tetragonal Al<sub>3</sub>N<sub>2</sub>As (space group I-4m2), keeping the Al<sub>3</sub>N<sub>2</sub>P lattice | DFT-PBEsol (remark: without LO-TO splitting) | top zone-centre optical mode: 651 cm^-1
orthorhombic CuAg<sub>7</sub> (space group Fmmm) | PET-OMAD-S (machine-learned potential) (remark: without LO-TO splitting) | top zone-centre optical mode: 187 cm^-1
SrClI (space group P4/nmm), on the lattice of SrBrI | DFT-PBEsol (remark: without LO-TO splitting) | top zone-centre optical mode: 181 cm^-1
hexagonal CaO (space group P6<sub>3</sub>/mmc) | rigid-ion Morse (force field) (remark: without LO-TO splitting) | top zone-centre optical mode: 509 cm^-1 [measured: CaO (Fm-3m): highest zone-centre phonon 311 cm⁻¹]
CuAl2-type In<sub>2</sub>Cu | PET-OMat-S (machine-learned potential) (remark: without LO-TO splitting) | top zone-centre optical mode: 160 cm^-1
tetragonal MgPbSSe (space group P-4m2) | DFT-PBEsol (remark: without LO-TO splitting) | top zone-centre optical mode: 309 cm^-1
TiPdCoGa (space group F-43m) | MACE-MPA-0 (machine-learned potential) (remark: without LO-TO splitting) | top zone-centre optical mode: 207 cm^-1
cubic InBa<sub>2</sub>PO<sub>6</sub> (space group Fm-3m), +2.25% equibiaxial strain in (001) | PET-OMat-S (machine-learned potential) (remark: without LO-TO splitting) | top zone-centre optical mode: 666 cm^-1
rhombohedral ordered In<sub>0.4</sub>Al<sub>0.6</sub>As<sub>0.4</sub>Sb<sub>0.6</sub> (space group R3m), -4.5% equibiaxial strain in (0001), other strain components zero | DFT (r2SCAN) (remark: without LO-TO splitting) | top zone-centre optical mode: 393 cm^-1
CsCaI3 (space group Cmcm), on the lattice of CsPbI3 | PET-OMat-S (machine-learned potential) (remark: without LO-TO splitting) | top zone-centre optical mode: 160 cm^-1
trigonal InLiCs<sub>2</sub>Cl<sub>6</sub> (space group P-3m1), uniaxial strain ∥ [1-100]: +1.5%, transverse dimensions constant | DFT-PBEsol (remark: without LO-TO splitting) | top zone-centre optical mode: 340 cm^-1 [measured: unstrained InLiCs2Cl6 (R-3m): highest zone-centre phonon 321 cm⁻¹ (powder, Raman)]
tetragonal CuAg<sub>2</sub>SiTe<sub>4</sub> (space group I-42m), +2% [001] uniaxial strain | PET-OMAD-S (machine-learned potential) (remark: without LO-TO splitting) | top zone-centre optical mode: 324 cm^-1
L12 Rh<sub>3</sub>Ti, +3% [111] uniaxial strain | DFT (r2SCAN) (remark: without LO-TO splitting) | top zone-centre optical mode: 232 cm^-1
Sn2Si3Ge3 (space group Pm), +1% uniaxial strain along [001] | GFN1-xTB (tight binding) (remark: without LO-TO splitting) | top zone-centre optical mode: 366 cm^-1
orthorhombic AlNi<sub>2</sub> (space group Cmc2<sub>1</sub>), at 5 GPa | DFT-PBEsol (remark: without LO-TO splitting) | top zone-centre optical mode: 388 cm^-1
HfTiRu2 (space group Fm-3m), +1.2% biaxial strain in the (001) plane | hybrid DFT (HSE06) (remark: without LO-TO splitting) | top zone-centre optical mode: 236 cm^-1